Within DFT-r2SCAN, H interstitial in amorphous InGaZnO4 (Fermi energy at EC, chemical potential set by ½H2) (remark: a learned potential made the glass; not checked against measurements; some of its traps are shallow in r2SCAN, and may ionise in a larger cell) is found to have a formation energy spread (1σ) over sites at charge -1 of 0.34 eV.
polar orthorhombic (Pca21) ZrO2 with Ce on 6.25% of the cation sites (stress-free, one quasi-random Zr30Ce2O64 cell, uniform polarization reversal through the tetragonal structure) was studied in DFT-PBEsol (remark: the same calculation in r2SCAN+rVV10 missed its lab check; real films switch at far lower fields), where its ideal coercive field from the steepest point of the switching energy profile, forward equals 8.6 MV/cm and its intrinsic Ec from the steepest slope of the path (backward) equals 8.4 MV/cm.
the surface reaction NH3* → NH2* + H* over Ir(111) in the presence of 3.1 adsorbed acac groups per nm² (1.61 nm² cell, acac: acetylacetonate) was studied in RPBE//rev-vdW-DF2 (remark: the layer has a lower arrangement that the search missed; the layer rearranges into a lower form than its reference; the search may have missed a lower arrangement of the layer; the clean surface's cell may differ in width), where its ΔETS relative to the clean surface (gas-phase reference for both) equals 0.83 eV.
A metal with a share of the trapped electrons at an O vacancy holding one H (charge -1; with two electrons trapped on metals) in amorphous In-Ga-Zn oxide (In:Ga:Zn = 4:1:1) was studied in r²SCAN ΔSCF (remark: not checked against measurements; a learned potential made the glass; some sites may ionize in a larger cell; some sites aren't minima in HSE06; some sites include a lasting rearrangement of the glass; most sites are probably less stable than at charge +1), where its site-to-site variation (1σ) in the Ga 2p core-level shift across the 4 sites where the atom in question is Ga equals 0.27 eV.
Within r²SCAN+rVV10 + spin-orbit coupling, W_ad on the Se-terminated surface of free-standing monolayer WSSe (Janus 2H) (remark: the same atoms are lower as another defect; such values missed their lab check) is found to have a (+/0) donor level above the valence band of 0.07 eV, a (+/0) donor level below the conduction band of 1.51 eV, a (+1/0) transition level referenced to vacuum of -5.36 eV, a (0/-) acceptor level above the valence band of 1.78 eV, a (0/-) acceptor level below the conduction band of -0.20 eV and a (0/-1) transition level referenced to vacuum of -3.64 eV.
An O atom (bonded to 3 Ga; 3.41 Å from the defect) at interstitial H (charge -1; as a hydroxyl; nearest metals Ga at 2.4 Å, Ga at 2.5 Å, Ga at 2.5 Å, Ga at 2.6 Å and Ga at 2.9 Å) in Ga2O3 in the amorphous state was studied in DFT-r2SCAN (remark: such values missed their lab check; a learned potential made the glass; metals trap two of the electrons, and in HSE06 such forms are almost never as stable as charge +1), where its oxygen-17 quadrupolar coupling C_Q equals 6.09 MHz and its electric field gradient asymmetry parameter equals 0.52.
Chromium on the aluminum site (CrAl) in wurtzite AlN (P63mc, hexagonal) (charge state +1, 2 unpaired electrons, free-carrier scattering neglected, defect concentration 1 × 10²⁰ cm⁻³) was studied in HSE06 (partly with r²SCAN force constants) + T-matrix and Boltzmann transport (remark: the same calculation in r2SCAN missed its lab check on dopants that give free carriers; leaves out scattering by the defect's spin or reorientation), where its mean inverse phonon lifetime at 2 THz from the defect mass difference alone equals 0.11 ns⁻¹, its mean inverse phonon lifetime at 3 THz from the defect mass difference alone equals 0.65 ns⁻¹, its mean inverse phonon lifetime at 4 THz from the defect mass difference alone equals 2.7 ns⁻¹, its mean inverse phonon lifetime at 6 THz from the defect mass difference alone equals 37 ns⁻¹, its mean inverse phonon lifetime at 8 THz from the defect mass difference alone equals 47 ns⁻¹ and its mean inverse phonon lifetime at 12 THz from the defect mass difference alone equals 37 ns⁻¹.
Sr5Ti4O13 (strontium titanium oxide) (Ccce, orthorhombic) was studied in HSE06 on r²SCAN+rVV10 geometries, where its calculated E_gap equals 3.38 eV. As measured, Sr5Ti4O13 (I4/mmm) has a band gap of 3.37 eV (film, 48.4 nm, in the basal plane, ellipsometry and reflectivity).
A Ga atom (bonded to 4 O; 3.10 Å from the defect) at an O vacancy holding one H (charge -1; as H on metal; the missing O was bonded to 1 In and 2 Zn; nearest metals Zn at 1.6 Å, Zn at 1.9 Å, In at 2.0 Å, Zn at 3.0 Å and Zn at 3.1 Å) in a-InGaZnO (In:Ga:Zn = 1:1:2) was studied in LAK on r²SCAN geometries (remark: such values missed their lab check; a learned potential made the glass; it may ionize in a larger cell; metals trap two of the electrons, and in HSE06 such forms are almost never as stable as charge +1), where its ⁷¹Ga quadrupole coupling C_Q (eQV_zz/h) equals 13.0 MHz.
Within HSE06 ΔSCF on r²SCAN+rVV10 geometries, an F atom (in CHF; bonded to C) of reacted CF2 (split into CHF (with H from the slab, on O) and F (on Hf)) on hydroxylated m-HfO2(-111) slab with 2.3 singly coordinated and 2.3 bridge-bonded OH groups per nm² of surface (0.76 nm⁻² coverage) (remark: not checked against measurements; other products may be lower; less sure, as electrons probably drifted into a level that the hole pulls down) is found to have an EB(F 1s) − EB(F 1s, F bonded to C in CF2 gas) of -1.69 eV.
An O atom (bonded to 2 In and 3 Zn at 1.96 to 2.37 Å) in a-InGaZnO (In:Ga:Zn = 5:1:3) (quenched, defect-free, sample ID 2) was studied in LAK on r²SCAN geometries (remark: such values missed their lab check; a learned potential made the glass), where its oxygen-17 quadrupolar coupling C_Q equals 1.28 MHz.
Within rev-vdW-DF2//r²SCAN+rVV10, the reaction RuO4 → RuO3(H)* + O(H)* (in which its Ru-O bond parts, with what it took from the surface in brackets) on 4H-SiC(0001) slab with every top-layer silicon atom terminated by one hydrogen atom (slab cell with a surface area of 0.98 nm²) (remark: r2SCAN+rVV10 missed its lab check on barriers; on the hexagonally stacked one of this polytype's two terraces) is found to have an ETS − EIS, with the adsorbed state as initial state (IS) of 0.45 eV, an apparent activation energy relative to the separated reactants of 0.22 eV and a largest barrier from a minimum on the path itself of 1.66 eV.
F adsorbed on Cu(111) (2.0 × 10¹⁴ F atoms/cm², lowest-energy position) was studied in r²SCAN+rVV10 on rescaled rev-vdW-DF2 geometries (remark: the same calculation in rev-vdW-DF2 missed its lab check on pure metals), where its adsorption energy (F taken from gaseous HF minus ½ H2, negative if exothermic) equals -0.50 eV.
Within PBEsol ΔSCF on r²SCAN+rVV10 geometries, a C atom (in C2H5; bonded to 3 H and C, and to Mo of the surface) of the adsorbed product of the step ZnEt2 → ZnEt* + Et* on bare Mo(110) slab (0.89 nm⁻² coverage) (remark: its lab check passed, but had no case like this; the product may have lower forms) is found to have a C 1s core-level binding energy relative to EF (calibrated against one experimental peak) of 284.95 eV.
initially clean InP(110) after adsorption of 5.4 H atoms per nm² (A = 1.47 nm² per surface cell) was studied in r²SCAN+rVV10 (remark: this method missed its lab check on level shifts), where its vacuum level offset between the modified and unmodified surfaces (modified minus unmodified), referenced to the bulk-like region of the slab equals -0.30 eV.
Within B2GP-PLYP-D3(BJ)//ωB97X-D3(BJ), the gas-phase ion-pair formation e⁻ + TeHMe → TeMe⁺ + H⁻ + e⁻ (remark: not checked against measurements) is found to have a minimum energy thermochemically required for the reaction at 0 K of 10.38 eV.